First-principles data

[PET-OMat-S (machine-learned potential)] MoPt₃ [Pmmm, No. 47]: volume = 15.4 Å³/atom
[DFT-PBEsol] Co₂Fe [C2/c, No. 15], +2.4% uniaxial strain along [010]: volume = 10.8 Å³/atom
[DFT-r2SCAN] SrCaHf3O8 [Cm]: volume = 14.6 Å³/atom
[DFT-r2SCAN] TiCu5 [Cmmm]: volume = 12.3 Å³/atom
[SOGGA] InGa₂Al₃As₄Sb₂ [Cm, No. 8]: volume = 25.4 Å³/atom
[DFT-HSE06] 4H-zinc(II) sulfide, +0.5% uniaxial strain along [0001]: volume = 20.1 Å³/atom [measured: unstrained ZnS (4-layer polytype, P63mc): volume = 19.81 Å³/atom (diffraction)]
[DFT (LDA)] SrPdGe₃ [Fmm2, No. 42]: volume = 19.8 Å³/atom
[optPBE-vdW] Cd₃Mg₄S₆Se [R3m, No. 160]: volume = 25.0 Å³/atom